{"compound": "Mn3SnC", "space_group": "Pm-3m", "expt.": "ordered moment 2.4 μB (cubic antiperovskite, powder, for Mn, neutron diffraction)", "method": "PBEsol", "density of electronic states g(E) within roughly 0.2 eV on either side of the Fermi level [states/eV per atom]": 0.750, "spin polarization ratio near the Fermi energy [%]": -39.43, "highest spin moment of any atom [μ_B]": 1.047}
{"compound": "Pb2TiMnO6", "space_group": "P4/mmm", "system": "-0.8% uniaxial strain along [110]", "method": "LDA", "net spin moment [μB per atom]": 0.30}
{"compound": "CdZn₅Se₃Te₃", "space_group": "P3m1, #156", "method": "PBEsol", "average volume per atom [A^3/atom]": 26.0}
{"compound": "PHF₂", "space_group": "P2₁2₁2₁, #19", "system": "+2% (001) biaxial strain", "method": "r²SCAN+D3(BJ)", "first-shell F bond distance (max.) [angstrom]": 1.610, "strain along the (001) plane normal [%]": -0.350}
{"compound": "ordered Si₁.₅Ge₀.₅C", "space_group": "Cc, #9", "method": "CHGNet 0.3.0 (machine-learned potential)", "average volume per atom [A^3/atom]": 13.2}
{"compound": "HfSnGe₂O₈", "space_group": "I4̄, #82", "system": "under uniaxial strain of -1.6% in the [001] direction", "method": "SevenNet-l3i5 (machine-learned potential)", "total energy per atom referenced to zero strain [meV/atom]": 1.605, "σ (uniaxial, tension positive) [GPa]": -3.051}
{"compound": "MgCr4Se8", "space_group": "R3m", "system": "on the lattice of MgCr4S8", "method": "LDA", "density of electronic states g(E) within roughly 0.4 eV on either side of the Fermi level [states/eV per atom]": 0.443, "spin polarization ratio near the Fermi energy [%]": 57.28, "highest spin moment of any atom [μ_B]": 2.432}
{"compound": "SnSi₅C₄Ge₂", "space_group": "P3m1, #156", "system": "+2.4% strain along [11̄00], no Poisson relaxation", "method": "GFN1-xTB (tight binding)", "density of electronic states g(E) within roughly 0.4 eV on either side of the Fermi level [states/eV per atom]": 0.110, "total energy per atom referenced to zero strain [meV/atom]": 5.346, "σ (uniaxial, tension positive) [GPa]": 4.714}
{"compound": "BaSr₂Ti₂SnO₉", "space_group": "P3m1, #156", "system": "+2% (112̄0) biaxial strain", "method": "rSCAN", "electron effective mass [m0]": 1.47}
{"compound": "CrTi₂VC₄", "space_group": "C2/m, #12", "method": "MACE-MPA-0 (machine-learned potential)", "remark": "without LO-TO splitting", "ω_max(Γ) [cm⁻¹]": 690}
{"compound": "KNbCl₆", "space_group": "F4̄3m, #216", "system": "+0.8% (001) biaxial strain", "method": "LDA", "average volume per atom [A^3/atom]": 26.9}
{"compound": "In₂GaPAs₂", "space_group": "Cm, #8", "method": "LDA", "bulk modulus B [GPa]": 66}
{"compound": "Nb6CN2", "space_group": "P312", "method": "PBEsol", "density of electronic states g(E) within roughly 0.2 eV on either side of the Fermi level [states/eV per atom]": 0.337}
{"compound": "GeSi₂O₆", "space_group": "C2, #5", "method": "rigid-ion Morse (force field)", "lowest ω_opt(Γ) (< 0 if imaginary) [cm⁻¹]": 138.1}
{"compound": "Pb₃Zr₂TiO₉", "space_group": "Amm2, #38", "method": "WC", "remark": "doubtful: it includes the strain energy of another functional's geometry", "ΔHf [eV per atom]": -2.47}
{"compound": "fluorite-type CoSi₂", "system": "at p = 6 GPa", "expt.": "CoSi2 (Fm-3m) at ambient pressure: volume 12.87 Å³/atom (diffraction)", "method": "PBE", "average volume per atom [A^3/atom]": 12.4}